Simulation summary

When MoWN2 (#164) is calculated with GGA-PBEsol, the theoretical energy band gap is 0.0 eV.

When La2NiSi3 (P-6m2) is calculated with GGA-PBE, the theoretical energy band gap is 0.0 eV.

When YAlO3(11-20) surface (#156) (film 8.3 angstroms in thickness) is calculated with HSE06@PBE, the theoretical energy band gap is 4.3 eV.

When ZrHfO4 (#14) is calculated with revTPSS, the theoretical energy band gap is 3.9 eV.

We ran TPSS on TiSiC2 (#156) and found that its theoretical energy band gap is 1.1 eV.

When Cd2STe (P3m1) is calculated with vdW-DF-cx (remark: doubtful: the gap is so narrow that the bands may be crossed or inverted), the theoretical energy band gap is 0.1 eV.

When WMoO6 (Pm) is calculated with GGA-PBEsol, the theoretical energy band gap is 1.2 eV.

We ran r²SCAN on Na5Cl3Br2 (#12) and found that its theoretical energy band gap is 5.4 eV.

When InScN2 (#123) is calculated with SCAN, the theoretical energy band gap is 1.0 eV.

When the (100) surface of Al3P2As (Pmn21) (3.9 Å film) is calculated with HSE06@PBE, the theoretical energy band gap is 2.9 eV.

We ran r²SCAN on the (010) surface of TiMoP2 (Imm2) (8.2 Å film) and found that its theoretical energy band gap is 0.0 eV.

When InY3N4 (#47) is calculated with GGA-PBEsol, the theoretical energy band gap is 0.7 eV.

We ran GGA-PBEsol on GeBi2Te4 (#160) and found that its theoretical energy band gap is 0.3 eV. Experiment gives GeBi2Te4 (R-3m) a band gap of 0.23 eV.

We ran r²SCAN on a 2D slab of 4H-NbSe2 (5 monolayers) and found that its theoretical energy band gap is 0.0 eV. When bulk NbSe2 (P-6m2) is measured, the band gap is 0 eV (a metal, no gap).

We ran MS2 on a sheet of In3GaS4 and found that its theoretical energy band gap is 2.2 eV.

We ran HSE06@PBE on scheelite ZrGeO4 and found that its theoretical energy band gap is 6.0 eV.

We ran PBE0@PBE on B1 AlN(001) surface (film 8.1 angstroms in thickness) and found that its theoretical energy band gap is 5.1 eV. When bulk AlN (P63mc) is measured, the band gap is 6.02 eV.

We ran HSE06@PBE on chalcopyrite MgSiAs2 and found that its theoretical energy band gap is 1.7 eV. In the lab, it shows a band gap of 1.83 eV.

When Sn4RbP3O12 (#219) is calculated with HSE06, the theoretical energy band gap is 4.9 eV.

We ran GGA-PBE on the (11-20) surface of PtCoOSe (R3m) (9.4 Å film) and found that its theoretical energy band gap is 0.0 eV.

We ran HSE06@PBE on LiAgS (#63) and found that its theoretical energy band gap is 2.3 eV.

We ran PBE+D3(BJ) on AgSrAs (#194) and found that its theoretical energy band gap is 0.0 eV.

We ran GGA-PBE on diamond (C) and found that its theoretical energy band gap is 4.1 eV. Measurements on it find a band gap of 5.33 eV (diamond).

We ran HSE06 on a sheet of BiSbSe2Te (R3m) (2 layers) and found that its theoretical energy band gap is 0.6 eV. In the lab, bulk BiSbSe2Te (phase not stated) shows a band gap of 0.3 eV (single crystal, approximate, bulk gap of topological insulator).